monoclinic TlAlPAs in Cc, no. 9
functional: PBEsol
lattice parameter a: 8.250 Å
length of lattice vector b: 8.248 Å
lattice constant c: 7.101 Å
mass per unit volume: 5.670 g/cm³
mean NN distance: 2.451 Å
angle between the a and c axes of the conventional cell: 125.2 deg

CoMoN2 in P63mc
functional: r²SCAN
mean atomic volume: 10 Å3/atom

trigonal Ba₃S₂Se in P3̄m1, no. 164
functional: r²SCAN
mean atomic volume: 34 Å3/atom

tetragonal RuCoNiAl₃ in P4mm, no. 99, under biaxial strain of +2% in the (001) plane, other dimensions fixed
functional: MS-B86bl
N(E) within ~0.2 eV of E_F: 0.361 states/eV per atom
strain energy per atom: 12.20 meV atom⁻¹
average in-plane stress (tensile positive): 7.822 GPa

La3CuSiSe7 in P63
functional: HSE06
lattice parameter a: 10.77 Å
lattice constant c: 6.103 Å
mass per unit volume: 5.753 g/cm³
mean NN distance: 2.489 Å
mean separation ⟨d⟩ between silicon and its 4 closest neighbors: 2.274 Å
lab value: a = 10.61 Å (hexagonal), density 5.836 g/cm³ (hexagonal, calculated from X-ray cell)

trigonal RbPtO₆I in P312, no. 149, under biaxial strain of +0.8% in the (112̄0) plane
functional: vdW-DF
mean atomic volume: 18 Å3/atom

tetragonal Au₄Al₃ in I4/mmm, no. 139, +3.6% [110]/[001] shear strain
functional: EAM (force field)
remark: doubtful: it relaxed to a cell whose proportions differ from the given one's by over 8%; without LO-TO splitting
highest-frequency Γ mode without LO–TO splitting: 225 cm^-1

monoclinic Pd₃Ag in C2/m, no. 12
functional: LDA (VWN)
calculated band gap: 0.0 eV

monoclinic CaGa₂O₄ (monocalcium gallate) in P2₁/m, no. 11, keeping the CaAl₂O₄ lattice
functional: M05
calculated minimum direct band gap: 6.801 eV

tetragonal Ti₃Ga in I4/mmm, no. 139
functional: r²SCAN
mean atomic volume: 16 Å3/atom
lab value: Ti3Ga (P63/mmc): volume 16.54 Å³/atom (diffraction)

monoclinic ordered Sn₀.₁₂₅Ge₀.₁₂₅Si₀.₇₅ in Pm, no. 6, +1.5% [100]/[001] shear strain
functional: CHGNet 0.3.0 (machine-learned potential)
lowest optical phonon frequency at Γ (imaginary shown as negative): 51.54 cm^-1

CuYCl4 in I-4
functional: r²SCAN
remark: doubtful: two programs disagree under PBEsol
lattice parameter a: 5.613 Å
lattice constant c: 10.77 Å

L10 MnPd in P4/mmm, +1% biaxial strain in the (001) plane
functional: LAK
net spin moment: 0.0 Bohr magnetons per atom

Pd2Al in Cmc21, on the lattice of Au2Al
functional: HSE06
remark: doubtful: it relaxed to a cell whose proportions differ from the given one's by over 8%
N(E) within ~0.2 eV of E_F: 0.279 states/eV per atom

cubic YNbO₄ (yttrium orthoniobate) in F4̄3m, no. 216
functional: r²SCAN
mean atomic volume: 32 Å3/atom
lab value: YNbO4 (C2/c): volume 12.36 Å³/atom (diffraction)

Li2HgGeS2Se2 in C2
functional: r²SCAN
mass per unit volume: 4.623 g/cm³
mean NN distance: 2.353 Å
lattice parameter a: 12.60 Å
length of lattice vector b: 5.694 Å
lattice constant c: 5.683 Å
angle between the a and c axes of the conventional cell: 116.2 deg

ZrGe in Fm-3m
functional: PBEsol
formation energy: -0.8 eV per atom

tetragonal Rh₂ZnGe in P4/mmm, no. 123
functional: PBEsol
Debye temperature (elastic): 327.2 K

orthorhombic ordered Sr₀.₅Ca₀.₅Rh₂Sn₂ in Cmmm, no. 65, +3% strain applied along the [001] axis
functional: PET-OMAD-S (machine-learned potential)
strain energy per atom: 5.353 meV atom⁻¹
tension-positive uniaxial stress: 2.369 GPa

tetragonal ordered Zr₀.₂Ti₀.₈C in I4/m, no. 87
functional: PBEsol
mean atomic volume: 11 Å3/atom

cubic Rh₄Sn₃Pb₅ in P4̄3m, no. 215
functional: r²SCAN
mean atomic volume: 23 Å3/atom

monoclinic SrAgO₂ in C2/m, no. 12, +1.2% strain applied along the [001] axis
functional: SOGGA11-X
calculated minimum direct band gap: 3.430 eV

orthorhombic Pb₃Ge₃Si₂ in Pmm2, no. 25
functional: M06-SX
calculated band gap: 0.0 eV

tetragonal Ta₃Mo in P4/nmm, no. 129
functional: PBEsol
electrical resistivity at 300 K: 13 micro-ohm cm